Computed values

Compound & Space group & System & Theory & Remark & Computed electronic band gap [eV] & observed \\
\hline
Na$_2$CoS$_2$ & Ibam, No. 72 & - & optB88-vdW & - & 0.00 & - \\
Zr$_2$TiCo$_2$Si$_3$ & Cmc2$_1$, No. 36 & -1% biaxial strain in the (001) plane & hybrid DFT (HSE06) & - & 0.00 & - \\
SrAsP$_2$ & P-1, No. 2 & on the lattice of BaAsP2 & TASK & - & 1.43 & - \\
Ag3BiO4 & Amm2 & - & hybrid DFT (HSE06) & - & 0.00 & - \\
Fe$_3$B & I-42m, No. 121 & -1.5% biaxial strain in the (001) plane & hybrid DFT (HSE06) & - & 0.00 & - \\
ordered FeAl$_{1.5}$Ga$_{0.5}$ & C2, No. 5 & - & hybrid DFT (HSE06) & - & 0.68 & - \\
Al$_4$CO$_4$ & Cmc2$_1$, No. 36 & -1% biaxial strain in the (001) plane & GW (G0W0 from PBEsol) & - & 5.79 & - \\
AlB$_4$NP$_4$ & R3m, No. 160 & at 5 GPa & HISS & - & 0.00 & - \\
In3GaTe4 & - & sheet & HSE06@PBE & - & 1.93 & - \\
SbGa$_3$Se$_6$ & P2$_1$/m, No. 11 & on the lattice of SbAs3Se6 & GW (G0W0 from HSE06) & - & 1.65 & - \\
C$_5$FeO$_5$ & C2/c, No. 15 & - & vdW-DF-cx & - & 3.65 & - \\
CsCl-type CsBr & - & -1.6% biaxial strain in the (110) plane & vdW-DF2 & - & 4.11 & unstrained CsBr (Pm-3m): band gap 7.3 eV \\
TiVO4 & Pmc21 & - & HSEsol & doubtful & 2.54 & - \\
RbAu2PSe4 & I222 & - & DFT (PBEsol) & doubtful: two programs disagree under PBEsol & 0.78 & - \\
CsAuSe2 & P4/mbm & at 1.5 GPa & hybrid DFT (HSE06) & - & 1.74 & - \\
Sr2LuAsO6 & C2/m & on the lattice of Sr2LuSbO6 & hybrid DFT (HSE06) & - & 4.47 & - \\
α-Y$_2$Si$_2$O$_7$ & - & -0.5% uniaxial strain along [001] & hybrid DFT (HSE06) & - & 6.54 & - \\
Ir$_2$NiSi$_2$ & P3m1, No. 156 & - & DFT (r2SCAN) & - & 0.00 & - \\
Y2C3N6 & C2/m & - & hybrid DFT (HSE06) & - & 3.63 & - \\
C$_{22}$H$_{14}$N$_2$O$_2$S & C2/c, No. 15 & -0.8% biaxial strain in the (100) plane & HSE06+D3(BJ) & - & 2.48 & - \\
Cu$_2$CoCl$_4$ & I-42m, No. 121 & - & hybrid DFT (HSE06) & doubtful: two programs disagree under PBEsol & 2.99 & - \\
ordered Mg$_{0.5}$Zn$_{0.5}$Se & Pmc2$_1$, No. 26 & - & hybrid DFT (HSE06) & - & 2.95 & - \\
Ni$_4$CrSe$_8$ & F-43m, No. 216 & - & hybrid DFT (HSE06) & not the ground state & 0.00 & - \\
CrAs & I4$_1$md, No. 109 & - & DFT (PBEsol) & - & 0.00 & CrAs (MnP type, Pnma): band gap 0 eV (a metal, no gap) \\
LiAgC$_2$ & P-6m2, No. 187 & - & HSE12 & - & 2.76 & - \\
As$_2$Se$_3$ & C2/m, No. 12 & +1% uniaxial strain along [010] & HSE06+D3 & - & 1.02 & unstrained As2Se3 (amorphous): optical gap 1.76 eV (300 K, liquid quenched) \\
SnReTe$_4$ & P2/m, No. 10 & - & DFT (LDA) & - & 0.00 & - \\
SrPdIn & P-62m & - & MS0 & - & 0.00 & - \\
BeCd$_6$Te$_7$ & R3, No. 146 & - & hybrid DFT (HSE06) & - & 1.79 & - \\
C$_3$H$_6$N$_8$ & P-1, No. 2 & at 4 GPa & DFT (LDA) & - & 3.78 & - \\
wurtzite-stannite Cu$_2$CdGeS$_4$ & - & -0.8% uniaxial strain along [001] & hybrid DFT (HSE06) & - & 1.80 & unstrained Cu2CdGeS4 (orthorhombic wurtzite-like, Pmn21): band gap 2.05 eV (quoted from earlier experiment) \\
SrTa$_4$O$_{11}$ & P6$_3$22, No. 182 & at 4 GPa & ωB97X & - & 10.30 & - \\